Simulation summary

A Mo(Nb) center in Li₂NbBiO₆ [R3] (1/4 substitution) was studied in DFT-LDA, where its calculated widest gap in the density of states around EF equals 1.284 eV and its calculated energy of the lowest unoccupied state relative to the highest occupied state equals 0.000 eV.

An I(Te) center (site 1 of 4) in WMo₃Se₄Te₄ [P3m1] (1/12 substitution) was studied in optB88-vdW (remark: doubtful), where its total spin moment ms of the cell equals 0.000 Bohr magnetons and its maximum site-projected spin moment equals 0.000 Bohr magnetons.

Within DFT (PBEsol), a Ni(Co) center in CoAgAl₂ [P4/mmm] (ε_biaxial = -3%, strain plane (001) in the ordered-cell basis, Ni doping level 12.5%) is found to have a density of electronic states g(E) within roughly 0.4 eV on either side of the Fermi level of 0.409 states/eV per atom, a near-EF spin polarization of 2.51 % and a maximum site-projected spin moment of 0.382 Bohr magnetons.

Al substituting for Co (6-fold site) in Co3S4 [I41/amd] (1 in 12) was studied in r2SCAN meta-GGA (remark: doubtful: the cells may differ in a second way, such as a distortion that only some of them made, so their differences needn't come from the stated change), where its energy of substitution equals -1.04 eV.

Within DFT (PBEsol), a Ga(Cd) center in CdSnO₃ [C2/m] (1/6 substitution) is found to have a unit-cell parameter a of 11.90 Å, a b lattice parameter of 3.261 Å, a lattice parameter c of 7.351 Å, a ⟨dNN⟩ (dopant site, 4-fold coordination) of 1.891 Å and an atomic volume change ΔΩ/Ω0 of -0.707 %.

Within DFT (PBEsol), Hg₂Zn₃S₄Se [R3m] is found to have a V/N of 22.2 Å³ per atom.

A two-dimensional structure of Fe₂AsCl [P4mm] (layer number N = 1) was studied in DFT-LDA, where its calculated Eg equals 0.00 eV.

anatase-type SnO₂ [I4₁/amd] was studied in DFT-LDA, where its calculated Eg equals 1.70 eV. As measured, SnO2 (P42/mnm) has a band gap of 3.6 eV (300 K, optical).

Within DFT (PBEsol), CaHfIrZn [F4̄3m] is found to have an E_form of -0.31 eV atom⁻¹.

Within HSE06@PBE, a (010)-oriented surface of sinoite (Si₂N₂O) (8.3 Å thick) is found to have a calculated direct band gap of 4.494 eV.

TiV₄Si₃ [I4/mcm] was studied in DFT (PBE), where its E_form equals -0.56 eV atom⁻¹.

Within DFT-LDA, sphalerite-type CdSe is found to have a highest Γ-point phonon frequency of the simulation cell of 202.6 cm-1.

Fe2PtPd [I4/mmm] was studied in DFT (PBEsol), where its V/N equals 13.3 Å³ per atom.

Within r2SCAN meta-GGA, a neutral Ti vacancy (site 2 of 2) in NbTi3O8 [Cmmm] (24-atom cell) is found to have a density of electronic states g(E) within roughly 0.4 eV on either side of the Fermi level of 0.352 states/eV per atom.

HgSnNP [P3m1] was studied in PET-MAD-S 1.6 (machine-learned potential) (remark: without LO-TO splitting), where its highest-frequency Γ mode without LO–TO splitting equals 592 cm-1.

Within DFT (PBEsol), the B2 CoFe (110) surface [Pm3̄m] (5.9 Å thick) is found to have an average nearest-neighbor distance ⟨dNN⟩ of 2.398 Å, a slab thickness between the outermost nuclei of 4.008 Å and a shortest interatomic distance of 2.361 Å.

Within MACE-MPA-0 (machine-learned potential), the (001) surface of B20 CoGe [P213] (4.6 Å film) is found to have an E_surf of 1.24 J/m^2.

BaSrHf₂O₆ [Imm2] was studied in DFT (PBE), where its E_form equals -3.31 eV atom⁻¹.

A V(O)× center (site 2 of 4) in HfZrO₄ [Pc] (24-atom host supercell) was studied in HSE06@PBE, where its calculated widest gap in the density of states around EF equals 3.069 eV and its calculated energy of the lowest unoccupied state relative to the highest occupied state equals 2.150 eV.

Within DFT (PBEsol), the MnP-type PdSn (001) surface (12.6 Å thick) is found to have an average nearest-neighbor distance ⟨dNN⟩ of 2.657 Å, a slab thickness between the outermost nuclei of 11.23 Å and a shortest interatomic distance of 2.639 Å.

A sheet of NiO8Cl2 [R-3] (2 layers) was studied in rev-vdW-DF2, where its E_vac − E_CBM equals 6.67 eV.

HfTiZr₂O₈ [I4̄2m] was studied in r2SCAN meta-GGA, where its unit-cell parameter a equals 5.031 Å and its lattice parameter c equals 10.40 Å.

Within PBE+D3(BJ), a two-dimensional structure of FeS [P4/nmm] (number of layers: 2) (remark: doubtful) is found to have an average nearest-neighbor distance ⟨dNN⟩ of 2.158 Å, a vertical height h between the lowest and highest atoms of 7.361 Å and an average spacing between adjacent layers of 4.918 Å.

Within DFT-LDA, ZrTi3O8 [Cmmm] is found to have a unit-cell parameter a of 6.494 Å, a b lattice parameter of 6.549 Å, a lattice parameter c of 6.003 Å, a crystal density of 4.720 g/cm3, an average nearest-neighbor distance ⟨dNN⟩ of 1.945 Å and a shortest interatomic distance of 1.918 Å.